First-principles data

Within HSE06, LaNi3Cu2 (space group P6/mmm) is found to have a mean atomic volume of 14.7 Å^3/atom.

Within PBEsol, Ba2MgF6 (space group I4/mmm) (+1.5% (001) biaxial strain, out-of-plane dimension fixed) is found to have a calculated minimum direct energy gap of 6.911 eV.

TiAlC2 (space group P4/mmm) was studied in r2SCAN, where its product of resistivity and electron mean free path in the ab plane equals 8.101 10⁻¹⁶ Ω m² and its ρλ along the c-axis equals 7.021 10⁻¹⁶ Ω m².

Within PBEsol, BeZn3Te4 (space group P-43m) is found to have an average high-frequency dielectric constant of 8.592, a polarization-averaged long-wavelength refractive index of 2.931 and a refractive index difference ne − no of 0.000.

Within PBEsol, YPd4CuGa2 (space group P4/mmm) is found to have a formation enthalpy of -0.60 eV per atom.

Within BLYP, NaGaH2 (space group Cmcm) (remark: doubtful: it includes the strain energy of another functional's geometry) is found to have a formation enthalpy of -0.23 eV per atom.

Hg2Cu3S5 (space group R3m) was studied in PET-OMat-S (machine-learned potential), where its single-crystal elastic constant C44 equals 11.65 GPa, its VRH Poisson's ratio equals 0.402, its aggregate compressional wave velocity VP equals 3.760 km/s, its vt (polycrystal) equals 1.524 km/s and its Debye temperature derived from elastic moduli equals 186.9 K.

ZrNb2Si2 (space group P4/mbm) was studied in rVV10, where its density of states N(E) averaged over approximately EF ± 0.2 eV equals 0.271 states/eV per atom.

MgHgO2 (space group R-3m) (at 8 GPa) was studied in GW (G₀W₀@PBE), where its calculated E_gap equals 2.66 eV.

Pt2Mo-type VNi2 (space group Immm) (+3% uniaxial strain along [001]) was studied in r2SCAN, where its softest optical mode frequency at q = 0 (negative if unstable) equals 195.5 cm⁻¹.

Within HSE06, RbCd2BO3BrCl (space group R3) is found to have a formation enthalpy of -1.76 eV per atom.

ordered In0.5Ga0.5Sb (space group P3m1) was studied in PET-MAD-S 1.6 (machine-learned potential), where its bulk modulus B equals 44 GPa.

Within PET-OMAD-S+D3(BJ) (machine-learned potential), rock salt magnesium selenide (biaxially strained by +3% in the (110) plane) is found to have an energy difference ΔE with respect to the unstrained lattice of 15.02 meV atom⁻¹ and a mean biaxial stress (tension positive) of 3.943 GPa.

Within r2SCAN, Cu2MnSiSe4 (space group I-42m) (remark: doubtful) is found to have an electron effective mass of 1.44 m_0.

Within PET-MAD-S 1.6 (machine-learned potential), WP2 (space group C2/m) (-1.5% uniaxial strain along [100]) is found to have an energy difference ΔE with respect to the unstrained lattice of 3.019 meV atom⁻¹ and a uniaxial stress (tension positive) of -4.384 GPa.

Within HISS+SOC, BaAuAgSnGe (space group C2) (remark: doubtful: the cell and its end members may not have kept one structure) is found to have an alloy formation enthalpy from the I-4m2 parent compounds BaAuAgGe2 and BaAuAgSn2 of 8.918 meV atom⁻¹.

Within HSE06, SrCu2Te2 (space group I4/mmm) is found to have a calculated minimum direct energy gap of 1.225 eV.

RbGeSbI6 (space group P312) was studied in r2SCAN (remark: without LO-TO splitting), where its highest Γ-point phonon frequency equals 159 cm⁻¹.

SrH2PbO2BrCl (space group Cm) was studied in r2SCAN, where its electron effective mass equals 0.73 m_0.

Within HSE06, Fe5Co (space group P-62m) is found to have a density of states N(E) averaged over approximately EF ± 0.4 eV of 0.813 states/eV per atom and a maximum zone-centre phonon frequency ω_max of the modelled cell of 326.8 cm⁻¹.

Within LDA, 1T-HfSe2 (space group P-3m1) (-0.75% biaxial strain in the (0001) plane) is found to have an energy difference ΔE with respect to the unstrained lattice of 1.596 meV atom⁻¹ and a mean biaxial stress (tension positive) of -1.073 GPa.

ordered Mg0.5Zn0.5O (space group P-4m2) was studied in MS2, where its mean atomic volume equals 11.8 Å^3/atom.

Within PBEsol, InGa3Sb4 (space group R3m) is found to have a softest optical mode frequency at q = 0 (negative if unstable) of 30.08 cm⁻¹, an average κL at room temperature of 11.58 W m-1 K-1, a κL (⊥ c, 300 K) of 12.68 W m-1 K-1 and an average κL at room temperature (isotopically pure) of 11.72 W m-1 K-1.

Mg2GeO4 (space group Imma) (+2% uniaxial strain along [001]) was studied in rigid-ion Morse (force field) (remark: without LO-TO splitting), where its highest Γ-point phonon frequency equals 883 cm⁻¹. Experiment gives unstrained Mg2GeO4 (Fd-3m) a highest zone-centre phonon of 777 cm⁻¹ (powder, Raman).